Computed values

Task: estimate the PBEsol result for monoclinic Ta2TiCN2 [Pm].
Answer: D(E) averaged from about 0.2 eV below to about 0.2 eV above EF 0.357 states/eV per atom

Q: What does PBE give for orthorhombic HgZnSSe [Pmm2]?
A: The atomic volume is 25.1 Å³/atom.

Task: estimate the PBEsol result for monoclinic Pd3NiGe4 [Pm] (at 10 GPa).
Answer: D(E) averaged from about 0.2 eV below to about 0.2 eV above EF 0.256 states/eV per atom

Q: What does PET-OMAD-S (machine-learned potential) give for a 2D form of antimony telluride (Sb2Te3)?
A: The minimum optical phonon frequency ω_min at the Γ point (imaginary modes negative) is 45.42 cm⁻¹.

Task: estimate the PET-OMat-S (machine-learned potential) result for silver (Ag).
Answer: atomic volume 17.9 Å³/atom
In the lab, it shows a volume of 17.05 Å³/atom (293 K, diffraction).

Q: What does r2SCAN give for trigonal Sc2InN3 [P-3m1] (-1% biaxial strain in the (10-10) plane)?
A: The atomic volume is 11.6 Å³/atom.

Q: What does PBE give for cubic ZrO2 [Fm-3m]?
A: The E_f is -3.38 eV atom⁻¹.
In experiments on ZrO2 (α, monoclinic, P21/c), the formation enthalpy is -263.04 kcal/mol (single crystal, 298.15 K).

Task: estimate the GW (G0W0 from PBE) result for hexagonal WSeTe [P-6m2].
Answer: theoretical bandgap energy 1.02 eV

Task: estimate the rigid-ion Morse (force field) result for tetragonal barium titanate [P4mm] (at 2 GPa) (remark: doubtful).
Answer: atomic volume 12.7 Å³/atom
Experimentally, BaTiO3 (P4mm) at ambient pressure has a volume of 12.86 Å³/atom (diffraction).

Task: estimate the LDA result for tetragonal MgPbO2 [P4/nmm] (-1.6% uniaxial strain along [001]).
Answer: atomic volume 17.0 Å³/atom

Task: estimate the PBE result for orthorhombic La3Ni5Ge [Imma].
Answer: E_f -0.39 eV atom⁻¹

Task: estimate the PBE result for cubic Ba2TiPbO6 [Fm-3m].
Answer: electron effective mass 0.38 m_0

Task: estimate the PET-OMat-S (machine-learned potential) result for cubic MnPtAlSn [F-43m].
Answer: C11 61.45 GPa, C12 108.1 GPa and C44 25.29 GPa

Task: estimate the HSE06 result for Mn3Cr3O8 [R-3m] (remark: not the ground state).
Answer: maximum spin magnetic moment on a single atom 4.043 μ_B

Q: What does PET-MAD-S 1.6 (machine-learned potential) give for gallium arsenide (GaAs)?
A: The atomic volume is 22.8 Å³/atom.
As measured, it has a volume of 22.59 Å³/atom (diffraction).

Task: estimate the PBE result for tetragonal SrLuGaO4 [I4mm].
Answer: directionally averaged hole effective mass (harmonic mean) 1.496 m_0